Calculated properties

| formula | symmetry | case | theory | remark | result | experiment |
|---|---|---|---|---|---|---|
| HfTe3 | P21/m | - | optB86b-vdW | - | magnetic moment per atom 0.0 Bohr magnetons per atom | - |
| W6Mo | R-3 | (21-31) surface | the study of adsorption in BEEF-vdW (on RPBE's structures) | - | σ(E<sub>ads</sub>) of CO from the BEEF-vdW ensemble 0.13 eV | - |
| tetragonal CePd2Ge2 | No. 139 | (103) face | r2SCAN | - | surface energy σ 1.0 J/m² | - |
| tetragonal MoGa<sub>2</sub>O<sub>6</sub> | P4<sub>2</sub>/mnm | - | r²SCANh | - | mean atomic volume 10 A^3/atom | - |
| orthorhombic perovskite GaHoO<sub>3</sub> | - | - | HSE06 | 4f levels left out | theoretical band-gap energy 5.8 eV | - |
| Ta2NbSe2S4 | Cmcm | - | vdW-DF3-opt2 | - | theoretical density 6.91 g cm⁻³; formation energy ΔE<sub>cp</sub> relative to the most competing phases 20 meV/atom; N(E<sub>F</sub>) 0.85 per eV per atom | - |
| triclinic VTa<sub>8</sub>La<sub>7</sub>O<sub>8</sub>N<sub>16</sub> | P1 | - | HSE06 | the magnetic order is undecided | magnetic moment per atom 0.1 Bohr magnetons per atom | - |
| inverse spinel Ga<sub>2</sub>NiO<sub>4</sub> | Imma | - | r²SCAN+U | - | theoretical density 6.16 g cm⁻³; formation energy ΔE<sub>cp</sub> relative to the most competing phases 6 meV/atom | - |
| cubic Zr<sub>3</sub>ScBN<sub>3</sub> | Pm-3m | (100) facet | RPBE | - | RPBE-calculated hydrogen adsorption energy ΔE_H* -0.262 eV | - |
| GeSb2Se4 | R-3m | (0001) surface | r²SCAN+D4 | - | surface energy σ 0.1 J/m² | - |
| monoclinic AlInLi<sub>2</sub>Te<sub>4</sub> | C2 | - | r²SCAN+rVV10 | - | ΔE<sub>f</sub> -0.8 eV/atom | - |
| Tl4V2O7 | P-3m1 | - | r2SCAN | - | separation between the STH level and the top of the valence band 0.80 eV; self-trapped hole (STH) binding energy 0.098 eV | - |
| monoclinic PdNdKO<sub>3</sub> | C2/m | - | r2SCAN | - | mean atomic volume 16 A^3/atom | volume = 15.45 Å³/atom (294 K, diffraction) |
| LuInO3 | P63cm | - | r²SCANh | - | mean atomic volume 13 A^3/atom | - |
| 2H-WS<sub>2</sub> | - | H-for-S substitution | r²SCAN+rVV10, against HSE06's band edges | - | donor depth below E<sub>c</sub> 1.24 eV; acceptor ionisation energy (E<sub>A</sub> − E<sub>V</sub>) 1.01 eV; deepest defect level measured from the nearest band edge 0.56 eV | - |
| hexagonal Ga<sub>2</sub>TeSe | P-6m2 | - | HSE06 | - | theoretical band-gap energy 1.0 eV | GaTe0.5Se0.5 (alloy, monoclinic, C2/m): band gap = 1.8 eV (nanostructure, photoluminescence) |